* Mg2Si5N8 (space group No. 9): r²SCAN volume 11.2 Å³ per atom
* Cu3TaTe4 (space group P-43m): r²SCAN volume 26.5 Å³ per atom
* alacranite (As8S9): r2SCAN+rVV10 volume 25.2 Å³ per atom [expt.: volume 25.21 Å³/atom (diffraction)]
* RhHg4 (space group Im-3m): r²SCAN volume 24.5 Å³ per atom
* Al2VO5 (space group No. 63): HSE06 volume 10.0 Å³ per atom
* TaNb2W2 (space group No. 63): r²SCAN volume 17.0 Å³ per atom
* Fe5CoGa2 (space group No. 55): PBEsol volume 11.6 Å³ per atom
* kusachiite (Bi2CuO4): r2SCAN+U+rVV10 volume 14.8 Å³ per atom [expt.: volume 14.90 Å³/atom (diffraction)]
* Cd2Ga2Se5 (space group No. 4): r2SCAN+rVV10 volume 25.7 Å³ per atom
* Ba4FeNbO8 (space group Cmmm): r2SCAN+U volume 15.8 Å³ per atom
* Sc2NS (space group No. 194): r²SCAN volume 14.4 Å³ per atom
* BiInS2 (space group No. 11): r2SCAN+rVV10 volume 25.8 Å³ per atom